{"formula": "tetragonal ordered SnZr0.5Ti0.5O3", "sg": "P4mm, tetragonal", "case": "under an applied pressure of 4 GPa", "xc": "GGA-PBE", "ΔV/V [%]": -5.463}
{"formula": "argutite (GeO2)", "case": "+2% [100] uniaxial strain", "xc": "GW (G0W0 from LDA)", "theoretical energy band gap [eV]": 3.64, "experiment": "unstrained GeO2 (rutile, P42/mnm): band gap = 4.68 eV (10 K, optical absorption)"}
{"formula": "cubic AuLiGa", "sg": "F-43m, cubic", "xc": "GGA-PBEsol", "electronic DOS in a window of about ±0.2 eV centered on the Fermi energy [states/eV per atom]": 0.428, "average electron speed at the Fermi level [10⁵ m/s]": 8.776, "VRH shear modulus G [GPa]": 4.42, "aggregate Young's modulus Y (VRH) [GPa]": 12.95, "single-crystal elastic constant C11 [GPa]": 70.64, "single-crystal elastic constant C12 [GPa]": 61.21}
{"formula": "tetragonal MgCu2Se2", "sg": "P-4m2, tetragonal", "xc": "GGA-PBE", "bulk modulus K [GPa]": 58}
{"formula": "tetragonal Mg2ZnO3", "sg": "I4/mmm, tetragonal", "case": "+0.8% [100] uniaxial strain", "xc": "rigid-ion Morse (force field)", "volume per atom [Å^3/atom]": 9.4}
{"formula": "Sr2FeSO6", "sg": "Fm-3m", "xc": "GGA-PBEsol", "a-axis length [Å]": 7.563, "density [g/cm³]": 5.513, "mean NN distance [Å]": 1.951}
{"formula": "half-Heusler ScNiBi", "xc": "DFT-LDA", "remark": "without LO-TO splitting", "highest optical phonon frequency at Γ [cm^-1]": 224}
{"formula": "orthorhombic CuBiF4", "sg": "Cmmm, orthorhombic", "xc": "GGA-PBEsol", "magnetic moment per atom [μB per atom]": 0.01}
{"formula": "rhombohedral ordered Cd0.5Zn0.5O", "sg": "R3m, rhombohedral", "xc": "GGA-PBEsol", "heat of formation [eV/atom]": -1.20}
{"formula": "orthorhombic Li2La2PbSi2", "sg": "Cmc2_1, orthorhombic", "xc": "PET-OMat-S (machine-learned potential)", "heat of formation [eV/atom]": -0.50}
{"formula": "rhombohedral ordered ZnS0.8Se0.2", "sg": "R3m, rhombohedral", "xc": "GGA-PBE", "remark": "doubtful: it includes the strain energy of another functional's geometry", "heat of formation [eV/atom]": -0.80}
{"formula": "tetragonal Li2SrSnS4", "sg": "I-42m, tetragonal", "xc": "GGA-PBE", "direction-averaged hole mass m_h (harmonic mean) [mₑ]": 0.800}
{"formula": "orthorhombic Ge2ZrO6", "sg": "Immm, orthorhombic", "xc": "GGA-PBEsol", "heat of formation [eV/atom]": -1.86}
{"formula": "hexagonal Hf3Si3N8", "sg": "P-6, hexagonal", "xc": "PET-OMAD-S+D3(BJ) (machine-learned potential)", "single-crystal elastic constant C44 [GPa]": 47.90, "polycrystalline Poisson's ratio ν (Hill average)": 0.357, "polycrystalline longitudinal sound velocity [km/s]": 5.424, "v_t (polycrystal) [km/s]": 2.560, "Debye temperature derived from elastic moduli [K]": 363.3}
{"formula": "orthorhombic CaPbHf2O6", "sg": "Amm2, orthorhombic", "xc": "mBJ", "remark": "doubtful", "conduction-band effective mass [mₑ]": 1.37}
{"formula": "hexagonal NiGe", "sg": "P6/mmm, hexagonal", "xc": "GGA-PBE", "mean NN distance [Å]": 2.463, "a-axis length [Å]": 5.018, "length of lattice vector c [Å]": 3.960, "average Ni-site bond length (10 nearest neighbors) [Å]": 2.487}
{"formula": "Mo4S5Se3", "sg": "P3m1", "case": "+2% biaxial strain in the (0001) plane", "xc": "GFN1-xTB (tight binding)", "remark": "doubtful: it relaxed to a cell whose proportions differ from the given one's by over 8%", "volume per atom [Å^3/atom]": 19.4}
{"formula": "tetragonal BaMg2Pb", "sg": "P4/mmm, tetragonal", "xc": "GGA-PBEsol", "volume per atom [Å^3/atom]": 31.1}
{"formula": "orthorhombic Ru2PtPd2Ni3", "sg": "Pmm2, orthorhombic", "xc": "r²SCAN", "electronic DOS in a window of about ±0.2 eV centered on the Fermi energy [states/eV per atom]": 1.519}
{"formula": "monoclinic ordered Ge0.25Si0.75", "sg": "Pm, monoclinic", "xc": "GW (G0W0 from PBE)", "theoretical direct band gap [eV]": 1.084}
{"formula": "trigonal InGaAlAs3", "sg": "P3m1, trigonal", "xc": "DFT-LDA", "bulk modulus K [GPa]": 68}
{"formula": "trigonal AuAlTe2", "sg": "P3m1, trigonal", "xc": "SevenNet-0 (machine-learned potential)", "volume per atom [Å^3/atom]": 31.2}
{"formula": "tetragonal TaAs", "sg": "I4_1md, tetragonal", "case": "biaxial ε_∥ = -1.5%, (110) plane", "xc": "PET-OMat-S (machine-learned potential)", "minimum optical phonon frequency ω_min at the Γ point (imaginary modes negative) [cm^-1]": 125.8}
{"formula": "monoclinic ordered Ta0.5Nb1.5AsN", "sg": "Cm, monoclinic", "xc": "GGA-PBE", "volume per atom [Å^3/atom]": 14.4}
{"formula": "WZ InP", "case": "+4.5% [0001] uniaxial strain", "xc": "GGA-PBEsol", "remark": "doubtful: the gap is so narrow that the bands may be inverted", "conduction-band effective mass [mₑ]": 0.03, "experiment": "InP (P63mc): electron mass = 0.078 m_e (nanostructure, along c, magneto-photoluminescence up to 29 T)"}
{"formula": "tetragonal ordered AlSb0.6As0.4", "sg": "I-4m2, tetragonal", "xc": "GGA-PBE", "direction-averaged hole mass m_h (harmonic mean) [mₑ]": 0.186}
{"formula": "ZrTiIr4", "sg": "F-43m", "case": "at 5 GPa", "xc": "GGA-PBEsol", "a-axis length [Å]": 7.236, "density [g/cm³]": 15.92, "mean NN distance [Å]": 2.702, "minimum first-shell distance around Ir [Å]": 2.553, "longest center-to-vertex distance in the Ir coordination polyhedron [Å]": 2.564, "ΔV/V [%]": -1.742}
{"formula": "triclinic FeC2N2S2", "sg": "P-1, triclinic", "xc": "rVV10", "heat of formation [eV/atom]": 0.06}
{"formula": "Cd4Zn2S5Te", "sg": "P3m1", "xc": "PBE0+D4", "theoretical direct band gap [eV]": 1.769}
{"formula": "trigonal MgSnN2", "sg": "P3m1, trigonal", "xc": "GGA-PBE", "a-axis length [Å]": 3.453, "length of lattice vector c [Å]": 5.596, "density [g/cm³]": 4.916, "mean NN distance [Å]": 2.065, "minimum first-shell distance around N [Å]": 2.012, "longest center-to-vertex distance in the N coordination polyhedron [Å]": 2.162}
{"formula": "ZrCoP", "sg": "F-43m", "xc": "GGA-PBE", "bulk modulus K [GPa]": 168}
{"formula": "tetragonal Cd2HgTe3", "sg": "I-4m2, tetragonal", "case": "biaxial ε_∥ = -0.8%, (001) plane", "xc": "GGA-PBEsol", "strain along the (001) plane normal [%]": 1.103}